Q: What does DFT-HSE06 give for Sr7Bi2O12 [R32]?
A: The computed band gap is 3.35 eV.

Q: What does DFT-HSE06 give for A-type Tm2SiO5 (remark: 4f levels left out)?
A: The computed band gap is 6.52 eV.

Task: estimate the DD-r2SCANH with spin-orbit coupling result for Ba3SrZr2Nb2O12 [P-3].
Answer: computed band gap 2.24 eV

Q: What does DFT-HSE06 give for TlCuO2 [Cmcm]?
A: The computed band gap is 1.27 eV.

Q: What does r2SCAN+rVV10 give for Sr2AgAsI2 [P63/mmc]?
A: The computed band gap is 0.93 eV.

In the lab, Li2MgSnSe4 (Pmn21) shows a band gap of 2.62 eV (orthorhombic diamond-like, powder, 300 K, UV-vis-NIR diffuse reflectance).
Task: estimate the DFT-HSE06 result for Li2MgSnSe4 [Pmn21].
Answer: computed band gap 2.65 eV

Task: estimate the r2SCAN+rVV10 result for Ba2MgH6 [Fm-3m].
Answer: computed band gap 2.92 eV

Task: estimate the DFT-HSE06 result for Sr2MgH2O2 [I4/mmm].
Answer: computed band gap 4.32 eV

Q: What does DFT-HSE06 give for WP8O14 [R-3m]?
A: The computed band gap is 3.78 eV.

Task: estimate the DFT-HSE06 result for LiCa7V4O12 [P3m1].
Answer: computed band gap 1.59 eV

Task: estimate the DFT-r2SCAN result for MnAl [Pnma].
Answer: computed band gap 0.00 eV

Q: What does DFT-HSE06 give for K2HfO3 [Pnma]?
A: The computed band gap is 5.20 eV.

Q: What does DFT-HSE06 give for InAl3O6 [R3]?
A: The computed band gap is 5.52 eV.

Q: What does DFT-HSE06 give for Cu3Si2AsSe4 [Cm]?
A: The computed band gap is 0.42 eV.

Q: What does PBE0 give for MgNiTa4O12 [Cmmm]?
A: The computed band gap is 5.21 eV.

Q: What does DFT-HSE06 give for Li18CaMg2Hf6Zr6N24 [C2/m]?
A: The computed band gap is 2.53 eV.

Q: What does DFT-r2SCAN give for MgAl2ZrN4 [R-3m]?
A: The computed band gap is 2.04 eV.

Q: What does DFT-r2SCAN give for thortveitite-type Cd2V2O7?
A: The computed band gap is 2.83 eV.

Q: What does DD-RSH-CAM with spin-orbit coupling give for K2CdTe2 [Ibam]?
A: The computed band gap is 3.25 eV.

Q: What does DD-RSH-CAM with spin-orbit coupling give for Rb2PdTe2 [Immm]?
A: The computed band gap is 1.30 eV.

Q: What does DFT-HSE06 give for Mg3WN4 [I-42m]?
A: The computed band gap is 4.16 eV.

Q: What does DFT-r2SCAN give for LiYAlPN4 [I-4]?
A: The computed band gap is 3.92 eV.

Q: What does B3LYP give for Sr13LuCu27PdO28 [P1]?
A: The computed band gap is 2.65 eV.

Task: estimate the DFT-r2SCAN result for Gd2Th2UO10 [C2/m].
Answer: computed band gap 2.22 eV